At the r2SCAN+SOC level, Sr₄ZrPb₃O₁₂ (space group No. 2) (+0.8% equibiaxial strain in (010)) shows an atomic volume of 14.6 Å³ per atom. According to r2SCAN, NiCo₂Si₂ (space group No. 156) has an atomic volume of 11.6 Å³ per atom. At the PBEsol level, MgY₂Cu (space group No. 99) shows an atomic volume of 23.3 Å³ per atom. At the r2SCAN level, TlCd₂BO₃BrCl (space group No. 146) shows an atomic volume of 25.6 Å³ per atom. At the rSCAN level, ScTi2PdN (space group I4/mcm) shows an atomic volume of 14.5 Å³ per atom. At the SCAN+rVV10 level, 3R-WS2 (space group R3m) (+1.2% uniaxial strain along [1-100]) shows an atomic volume of 18.1 Å³ per atom. In the lab, unstrained WS2 (R3m) shows a volume of 17.74 Å³/atom (diffraction). According to PBEsol, K3MgCoBiO6 (space group C2) has an atomic volume of 13.5 Å³ per atom. At the r2SCAN level, Ti₂TaSb (space group No. 123) shows an atomic volume of 18.0 Å³ per atom. At the LDA level, Pb₂SnBr₆ (space group No. 166) shows an atomic volume of 32.0 Å³ per atom. According to PBEsol, diyttrium carbide electride has an atomic volume of 22.3 Å³ per atom. Experimentally, Y2C (R-3m) has a volume of 22.71 Å³/atom (diffraction). At the EAM (force field) level, TaPd₃ (space group No. 59) shows an atomic volume of 15.8 Å³ per atom. In the lab, TaPd3 (I4/mmm) shows a volume of 15.01 Å³/atom (diffraction). According to PET-OMAD-S (machine-learned potential), CuGaTe₂ (copper gallium telluride) (space group No. 8) has an atomic volume of 27.1 Å³ per atom.